First-principles data

optB88-vdW//rev-vdW-DF2 predicts that the reaction Si2H6* → SiH3SiH2* + H* on Ru/Si-terminated CsCl-type RuSi(110) (remark: the same calculation in rev-vdW-DF2 missed its lab check; an adsorbate has partly split; it probably has a faster way to split) has an activation barrier from the adsorbed reactant of 0.53 eV.
scalar-relativistic Hartree-Fock gives the scandium–titanium neutral-atom pair in isolation (lowest state found, head-on (180° c.m. scattering), c.m. energies) (remark: not checked against measurements) a distance of closest approach (at 10 eV) of 1.562 Å, a distance of closest approach (at 30 eV) of 1.247 Å, a distance of closest approach (at 100 eV) of 0.944 Å, a distance of closest approach (at 300 eV) of 0.708 Å, a distance of closest approach (at 1000 eV) of 0.487 Å and a distance of closest approach (at 3000 eV) of 0.3251 Å.
harmonic transition-state theory on rev-vdW-DF2 predicts that the reaction Ir(acac)(CO)* → Ir(acac)* + CO* on Ir(211) (acac: acetylacetonate) (remark: this method missed its lab check on barriers) has a log10 of the forward rate constant in s⁻¹ (200 °C) of 11.4, a log10 of the forward rate constant in s⁻¹ (300 °C) of 11.7, a log10 of the forward rate constant in s⁻¹ (400 °C) of 11.8 and a log10 of the backward rate constant in s⁻¹ (300 °C, per site at unit coverages) of 8.5.
optB88-vdW//rev-vdW-DF2 predicts that Mo(NH2)F4 adsorbed on Mo/N-terminated β-Mo2N(001) (remark: the same calculation in rev-vdW-DF2 missed its lab check) has a formation energy (against Mo(s), HF(g), NH3(g) and H2(g)) of -6.62 eV.
LAK on r2SCAN geometries gives an O atom (bonded to 2 In and 2 Zn at 1.94 to 2.25 Å) in amorphous InZnO_x (In/Zn = 1/1) (pristine, quenched model 2) (remark: such values missed their lab check; a learned potential made the glass) a quadrupole coupling C_Q of ¹⁷O of 1.11 MHz.
r2SCAN ΔSCF predicts that substitutional Ga neighboring Na at an interstitial site (Ga_Si–Naᵢ) in c-Si (charge 0, atom: Ga with 4 Si at 2.33 to 2.48 Å and 1 Na at 2.50 Å, part of the defect) (remark: such values missed their lab check, which had only other elements; one k-point can split like atoms by about 0.3 eV) has a core-level Ga 2p binding-energy shift (relative to Ga on Si's site at charge -1) of 0.57 eV, an initial-state part of the Ga 2p shift (relative to Ga on Si's site at charge -1) of 0.55 eV and a final-state (screening) part of the Ga 2p shift (relative to Ga on Si's site at charge -1) of 0.02 eV.
r2SCAN on PBEsol geometries gives Ni lattice sites left vacant at random in NiSi in Pnma, orthorhombic (concentration 6% on the nickel sublattice, 3.1 per 100 sites overall) a density of states at the Fermi level of 0.25 states/(eV atom).
r2SCAN+rVV10 gives the removal of one surface atom as AlF3(g) on otherwise bare amorphous Al₂O₃ slab carrying 2.7 adsorbed HF per nm² (surface area of 1.11 nm² per cell) (remark: not checked against measurements; a rebuilt layer, which a real surface needn't reach; an upper bound; one patch of a glass that a learned potential made) a removal energy (at the easiest site found, with any ligands taken from the surface) of 5.55 eV.
B2GP-PLYP-D3(BJ)//ωB97X-D3(BJ) predicts that dissociative electron capture by gaseous MoCl₂(CO) to give MoCl(CO)⁻ and atomic chlorine (remark: not checked against measurements; a ground state's spin is unsure) has a thermochemical threshold energy at 0 K of 2.24 eV.
r²SCAN gives an O atom (bonded to 3 In and 1 Zn; 2.67 Å from the defect) at interstitial H (charge -1; as a hydroxyl; nearest metals Ga at 2.4 Å, Zn at 2.8 Å, In at 2.9 Å, Ga at 3.0 Å and Ga at 3.2 Å) in low-density amorphous InGaZnO₄ (5.24 g/cm³) (remark: not checked against measurements; a learned potential made the glass; it may ionize in a larger cell; metals trap two of the electrons, and in HSE06 such forms are almost never as stable as charge +1; includes a lasting rearrangement of the glass; without the cell's charged background, about 0.2 eV higher per unit of positive charge; with the core hole its sign may differ) an initial-state O 1s binding-energy shift (relative to its element's mean in the defect-free film) of -0.02 eV and an initial-state O 1s binding-energy shift (relative to the same atom without the defect) of -0.01 eV.
HSE06-D3(BJ)//r2SCAN+rVV10 gives the reaction O-H* + WF6 → O-WF5* + HF on amorphous HfO₂ surface bearing 6.7 OH groups per nm² (A = 1.19 nm² per cell) (remark: r2SCAN+rVV10 missed its lab check on barriers; a higher saddle may lie on the way; a lower path may exist; includes a rearrangement of the surface; one patch of a glass that a learned potential made) an activation barrier (from the adsorbed state) of 1.05 eV.
HSE06 on r2SCAN+rVV10 geometries predicts that Pca2₁ HfO₂ with 6.25% Ti on the cation sites ((111) thin film under 0% biaxial strain, one quasirandom Hf₃₀Ti₂O₆₄ supercell) (remark: not checked against measurements) has a calculated band gap (counting any defect levels) of 4.68 eV.
PBE0-D3(BJ) gives the gas-phase reaction CH3C(CH3)C(CH3)CH3 → CH3C(CH3)CCH3 + CH3 (remark: not checked against measurements) a reaction enthalpy at 298 K of 393.7 kJ/mol and a reaction entropy at 298 K and 1 bar of 177 J/(mol K).
PBE0-D3(BJ)//ωB97X-D3(BJ) gives the gas-phase dissociative electron attachment e⁻ + ZnEt(OSiMe3) → ZnEt + OSiMe3⁻ (remark: not checked against measurements) a thermochemical threshold energy at 0 K of 1.62 eV.
r2SCAN+rVV10 with HSE06 band edges gives Pt at an interstitial site (Ptᵢ) in h-BN (μi = μi(pure element) for every species) (remark: a lower state may be missing; not checked against measurements) a formation energy with Fermi level in mid gap of 4.06 eV and a most stable charge with Fermi level in mid gap of 0.00 e.
CCSD(T)//ωB97X-D3(BJ) predicts that dissociative electron attachment to gas-phase AsOBr₂ yielding Br⁻ and AsOBr (remark: not checked against measurements) has a thermochemical threshold energy at 0 K of -2.57 eV.
RPBE gives L10 PdZn in P4/mmm, tetragonal a lattice constant a of 2.938 Å and a lattice constant c of 3.450 Å. As measured, it has a = 2.899, c = 3.346 Å (diffraction).
PBEsol ΔSCF on HSE06 geometries gives the mean line of the regular O atoms inside the amorphous SiO2 in a stack of SiO2 on the polar faces of 4H-SiC (remark: one small model of the interface) a core-level O 1s binding energy (from the valence band maximum of 4H-SiC, calibrated to one measured line) of 531.48 eV.
HSE06 predicts that interstitial H near the interface of HfO2/SiO2 on Si(110) (1.7 Å into the amorphous HfO2 from interface 3, the second interface of SiO2 with HfO2, bonded to 1 O at charge +1, bonded to 2 Hf at charge -1) (remark: one site in one model) has a net spin moment (charge state -1) of 0.00 μB, a length of the H atom's shortest bond, to Hf (charge state -1) of 1.92 Å and an intrinsic atomic orbital (IAO) charge of the H atom (charge state -1) of -0.25 e.
r²SCAN predicts that InP in F4̄3m, cubic (sheared along [100] on (001), cell otherwise free to relax) has a true shear stress (at 21% shear strain) of 9.18 GPa, a true shear stress (at 24.5% shear strain) of 10.3 GPa, a true shear stress (at 28% shear strain) of 11.1 GPa and a true shear stress (at 29.8% shear strain) of 11.4 GPa.
rev-vdW-DF2 gives adsorbed CH₃C(O)₂CHC(CH₂)O on Rh(211) (remark: this method missed its lab check) a formation energy (against CH4(g), H2O(g) and H2(g)) of 4.60 eV.
binary-encounter-Bethe (BEB) theory on Hartree-Fock orbitals with an ωB97M-V threshold gives gaseous In(allyl)3 (name: tris(allyl)indium) (remark: not checked against measurements) a total electron-impact ionization cross section at 50 eV of 25.4 Å², a total electron-impact ionization cross section at 70 eV of 26.8 Å², a total electron-impact ionization cross section at 100 eV of 26.0 Å², a total electron-impact ionization cross section at 200 eV of 20.6 Å², a total electron-impact ionization cross section at 500 eV of 12.1 Å² and a total electron-impact ionization cross section at 1000 eV of 7.40 Å².
r²SCAN gives P at an interstitial site (Pᵢ) in IrAl in Pm3̄m, cubic (lowest-energy site, P coordinated by 2 Al and 4 Ir) (remark: the real crystal is probably full of vacancies, unlike this ideal one) a shortest P-Al distance of 2.11 Å, a shortest P-Ir distance of 2.19 Å and a distance of P from the nearest ideal Al site of 1.57 Å.
RPBE//rev-vdW-DF2 gives the reaction Rh(CO)2* → Rh(CO)* + CO* on Si-terminated MnP-type RhSi(011) (axes b < a < c) an activation barrier from the adsorbed reactant of 0.72 eV.
r2SCAN+SOC gives Nb2CAs MAX phase in P63/mmc (r2SCAN structure) a mean Fermi velocity of 6.70 ×10⁵ m/s.
PBEsol predicts that interstitial O at the asymmetric 52.2° grain boundary (3 -4 0)/(2 -11 10) (Σ75) in CsCl-type RuAl (site ranked 115 of 127 from the most stable by a learned potential, 0.75 solute atoms per nm²) (remark: not checked against measurements) has a segregation energy from its most stable site in bulk RuAl (negative if bound) of 0.41 eV.
r2SCAN+rVV10 gives a single W adatom supported on a MoTe₂ monolayer sheet (not reacted with the substrate) (remark: this method missed its lab check; an atom lies within the surface; rests on an intact structure that is metastable against reacting with the surface) a binding energy against the free atom (positive if bound) of 4.99 eV.
HSE06 on r2SCAN geometries gives a Zn atom (bonded to 5 O at 1.99 to 2.23 Å) in amorphous 1:2:1 indium-gallium-zinc oxide (pristine, quenched model 3) (remark: such values missed their lab check; a learned potential made the glass) a quadrupole coupling C_Q of ⁶⁷Zn of 19.9 MHz.
PBE0-D3(BJ)//ωB97X-D3(BJ) gives gaseous ReF (name: rhenium monofluoride) (remark: a ground state's spin is unsure) an electronic energy of the septet relative to the quintet of 0.03 eV.
rev-vdW-DF2 gives a bilayer of α-In2Se3-type Ga2S3 (fourfold side down) in AbBcA CbBaC stacking (registry given bottom first, anions in caps) (remark: not checked against measurements) an electrostatic potential step (vacuum above minus below) of -2777.6 mV, an interlayer shear mode of rigid layers of 15.6 cm-1 and an interlayer breathing mode of rigid layers of 28.5 cm-1.
transition-state theory on rev-vdW-DF2//r2SCAN+rVV10 predicts that the reaction C2F3O2* → C2F3O* + O* at a full inhibitor layer of CF3COOH (bound by CF3COOH → C2O2F3* + ½ H2; 6.1 per nm²) on bare Cu(111) (1.48 nm² cell) (remark: r2SCAN+rVV10 missed its lab check on layers' densities and losses; faster ways of decomposing weren't searched; other bonds change too; the product can fall back, so it assumes a further step that takes 1 s; the products may lie far above their lowest places) has a log10 of the net rate per site in s⁻¹, ignoring competing reactions (150 °C) of -23.1, a log10 of the net rate per site in s⁻¹, ignoring competing reactions (250 °C) of -18.7, a log10 of the net rate per site in s⁻¹, ignoring competing reactions (350 °C) of -15.7 and a log10 of the net rate per site in s⁻¹, ignoring competing reactions (450 °C) of -13.5.
optB88-vdW//rev-vdW-DF2 gives the NbBr(a) → Nb(a) + Br(a) dissociation step on the Si-terminated NbSi₂(101̄2) facet (remark: this method puts whole depositions too far uphill; the surface itself rearranges) a reaction energy (each species adsorbed separately) of 0.78 eV.